{"compound": "ordered Sn0.5Ge0.5", "space_group": "P63mc, No. 186", "method": "LAK", "remark": "doubtful: it includes the strain energy of another functional's geometry", "energy of formation [eV per atom]": 0.07}
{"compound": "ThB6", "space_group": "Pm-3m", "system": "+1.6% biaxial strain in the (001) plane", "method": "DFT (r2SCAN)", "density of states within about 0.2 eV of the Fermi level [states/eV per atom]": 0.224, "energy relative to the unstrained cell [meV/atom]": 8.590, "mean in-plane stress, positive in tension [GPa]": 8.370}
{"compound": "Cs3SbAsCl9", "space_group": "P3m1, No. 156", "method": "DFT (PBE)", "volume [Å³ per atom]": 34.4}
{"compound": "hafnium tungsten oxide (HfWO5)", "space_group": "Pmn21, No. 31", "system": "uniaxial strain ε = -1% along [100]", "method": "HSE06@PBE", "calculated band gap [eV]": 2.54}
{"compound": "lanthanum iridium silicide (LaIr3Si2)", "space_group": "P6/mmm, No. 191", "method": "DFT (PBEsol)", "density of states within about 0.2 eV of the Fermi level [states/eV per atom]": 0.250}
{"compound": "tungsten manganese boride (W3Mn3B4)", "space_group": "Amm2, No. 38", "system": "uniaxial strain ε = +1% along [001]", "method": "optB86b-vdW", "net moment [μB per atom]": 0.48}
{"compound": "barium palladium oxide (BaPdO2)", "space_group": "P4/mmm, No. 123", "method": "DFT (PBE)", "density [g/cm³]": 6.945, "mean distance to the nearest neighbour [Å]": 2.263, "lattice constant a [Å]": 4.152, "lattice constant c [Å]": 3.824, "mean distance from the Ba site to its 4 nearest neighbours [Å]": 2.822}
{"compound": "AgBiAsI", "space_group": "R3m, No. 160", "method": "PBE+D3(BJ)", "energy of formation [eV per atom]": -0.17}
{"compound": "lanthanum cobaltite", "space_group": "Imma, No. 74", "system": "without spin polarization", "method": "DFT (PBE)", "lattice constant a [Å]": 5.373, "lattice constant b [Å]": 7.682, "lattice constant c [Å]": 5.496, "density [g/cm³]": 7.202, "mean distance to the nearest neighbour [Å]": 2.041, "observed": "LaCoO3 (perovskite, R-3c): density 7.3 g/cm³ (from unit-cell volume)"}
{"compound": "intermetallic Cu7Al", "space_group": "R-3m, No. 166", "system": "under biaxial strain of -2.4% in the (11-20) plane", "method": "r²SCAN+rVV10", "density of states within about 0.2 eV of the Fermi level [states/eV per atom]": 0.279}
{"compound": "CdHgSeTe", "space_group": "R3m, No. 160", "method": "SevenNet-0 (machine-learned potential)", "volume [Å³ per atom]": 33.5}
{"compound": "MgPtAs2", "space_group": "R3m", "method": "PET-OMat-S (machine-learned potential)", "remark": "without LO-TO splitting", "top optical phonon [cm⁻¹]": 281}
{"compound": "copper manganese titanium telluride (Cu2MnTiTe4)", "space_group": "I-42m, No. 121", "system": "at 4 GPa", "method": "DFT (PBE)", "net moment [μB per atom]": 0.62}
{"compound": "β-tin telluride", "method": "DFT (r2SCAN)", "shear modulus (Hill average) [GPa]": 30.95, "Young's modulus (Hill average) [GPa]": 75.35, "elastic constant C11 [GPa]": 127.2, "elastic constant C12 [GPa]": 3.00, "elastic constant C44 [GPa]": 18.64, "Poisson's ratio (Hill average)": 0.217, "observed": "shear modulus 20.8 GPa (isotropic average of measured elastic constants), Young's modulus 51.2 GPa (ultrasonic pulse echo), C11 109.3 GPa (cubic, 293 K), C12 7.5 GPa (298 K), C44 9.69 GPa (298 K), Poisson's ratio 0.3 (ultrasonic pulse echo)"}
{"compound": "intermetallic Hf3Ti6Os4Co", "space_group": "P63/mmc, No. 194", "method": "DFT (PBE)", "net moment [μB per atom]": 0.00}
{"compound": "Pb2SSe", "system": "sheet", "method": "DFT (PBE)", "remark": "without LO-TO splitting", "top optical phonon [cm⁻¹]": 236}
{"compound": "PbSb2O6-type SrSb2O6", "space_group": "P-31m", "system": "-3.6% biaxial strain in the (0001) plane", "method": "DFT (PBE)", "calculated band gap [eV]": 3.37, "observed": "unstrained SrSb2O6 (P-31m): band gap 5.0 eV (powder, optical)"}
{"compound": "Ba2ZrPbO6", "space_group": "P4/mmm", "system": "on the lattice of Ba2TiPbO6", "method": "revPBE", "calculated smallest direct gap [eV]": 1.329}
{"compound": "BaNbIr6Si4", "space_group": "P6/mmm", "method": "DFT (PBEsol)", "density [g/cm³]": 12.78, "mean distance to the nearest neighbour [Å]": 2.535, "lattice constant a [Å]": 5.516, "lattice constant c [Å]": 7.373, "mean distance from the Nb site to its 20 nearest neighbours [Å]": 3.292}
{"compound": "cubic titanium carbide", "method": "DFT (PBE)", "density of states within about 0.2 eV of the Fermi level [states/eV per atom]": 0.150, "mean Fermi velocity [10⁵ m/s]": 5.683}
{"compound": "rutile (titanium dioxide)", "system": "ε_biax = -3% in the (001) plane, all other strains zero", "method": "DFT (PBEsol)", "energy relative to the unstrained cell [meV/atom]": 31.56, "mean in-plane stress, positive in tension [GPa]": -16.99}
{"compound": "intermetallic TbCoSn", "space_group": "Pnma, No. 62", "method": "DFT (PBE)", "volume [Å³ per atom]": 20.5}
{"compound": "ZrTaCSi", "space_group": "R3m, No. 160", "method": "revTPSS", "density of states within about 0.2 eV of the Fermi level [states/eV per atom]": 0.672, "mean Fermi velocity [10⁵ m/s]": 3.855}
{"compound": "strontium titanium niobium oxide (Sr2TiNbO6)", "space_group": "P4/mmm, No. 123", "system": "uniaxial strain ε = -0.8% along [001]", "method": "DFT (PBEsol)", "density of states within about 0.2 eV of the Fermi level [states/eV per atom]": 0.192, "energy relative to the unstrained cell [meV/atom]": 0.817, "uniaxial stress, positive in tension [GPa]": -2.693}
{"compound": "Mg3Co5O8", "space_group": "Pm", "method": "rigid-ion Morse (force field)", "remark": "not the ground state; without LO-TO splitting", "top optical phonon [cm⁻¹]": 629}
{"compound": "intermetallic AgPt3Au2", "space_group": "C2, No. 5", "system": "under biaxial strain of +0.8% in the (001) plane", "method": "SevenNet-0 (machine-learned potential)", "volume [Å³ per atom]": 16.9}
{"compound": "ordered Cd0.5Hg0.5S", "space_group": "P3m1, No. 156", "system": "uniaxial strain ε = -2% along [11-20]", "method": "Stillinger-Weber (force field)", "volume [Å³ per atom]": 24.8}
{"compound": "tantalum tin oxide (TaSnO4)", "space_group": "Cmmm, No. 65", "system": "at 3 GPa", "method": "DFT (PBEsol)", "density of states within about 0.2 eV of the Fermi level [states/eV per atom]": 0.250}
{"compound": "ordered Hf0.5Zr0.5S2", "space_group": "C2/m, No. 12", "method": "PET-OMat-S+D3(BJ) (machine-learned potential)", "volume [Å³ per atom]": 21.7}
{"compound": "HfV3S4O4", "space_group": "Cmmm", "method": "DFT (r2SCAN)", "density of states within about 0.4 eV of the Fermi level [states/eV per atom]": 0.436, "spin polarisation near the Fermi level [%]": 82.11, "largest spin moment on one atom [μB]": 1.376}
{"compound": "bcc Fe", "space_group": "Im-3m", "method": "DFT (PBEsol)", "density of states within about 0.2 eV of the Fermi level [states/eV per atom]": 0.942, "mean Fermi velocity [10⁵ m/s]": 4.148, "spin polarisation near the Fermi level [%]": 46.27, "largest spin moment on one atom [μB]": 2.158, "observed": "ordered moment 2.2 μB (for Fe, neutron scattering)"}
{"compound": "Sn3STe2", "space_group": "P-3m1, No. 164", "method": "DFT (PBEsol)", "remark": "without LO-TO splitting", "top optical phonon [cm⁻¹]": 179}